Simulation summary

formula	space group	case	functional	remark	result	expt.
trigonal Fe2Ge	P-3m1, no. 164	-	DFT-r2SCAN	-	K0 142 GPa	-
orthorhombic BaGe2 (barium digermanide)	Pnma, no. 62	-	HSEsol	-	atomic volume 29.3 Å³ per atom	BaGe2 (I41/amd): volume 27.76 Å³/atom (diffraction)
Sc3CoP2	Pnma	-	PBEsol+DMFT at 600 K with a fixed double counting	-	relative DMFT spectral weight of the magnetic ions at the poorer gap edge (taken as 0 for no gap or a gap set by a wide band) 0.00 %	-
orthorhombic Y2AuS	Cmcm, no. 63	-	DFT-r2SCAN	-	modulus of rigidity 39 GPa; Young's modulus E 102 GPa	-
tetragonal ordered Sn0.75Ge0.25	P-4m2, no. 115	-	DFT-r2SCAN	-	magnetization M 0.00 Bohr magnetons per atom	-
orthorhombic Dy3Co6Ge5	Immm, no. 71	-	r2SCAN+DMFT at 600 K with a fixed double counting	4f levels left out	relative DMFT spectral weight of the magnetic ions at the poorer gap edge (taken as 0 for no gap or a gap set by a wide band) 0.00 %	-
orthorhombic ThCo2Ni3	Cmmm, no. 65	(100) surface plane	DFT-r2SCAN	-	surface energy γ 2.09 J/m2	-
half-Heusler LiAlSi	-	-	AFQMC on cohesion (against r2SCAN)	-	change in cohesive energy on going from DFT to auxiliary-field QMC 0.04 eV atom⁻¹	-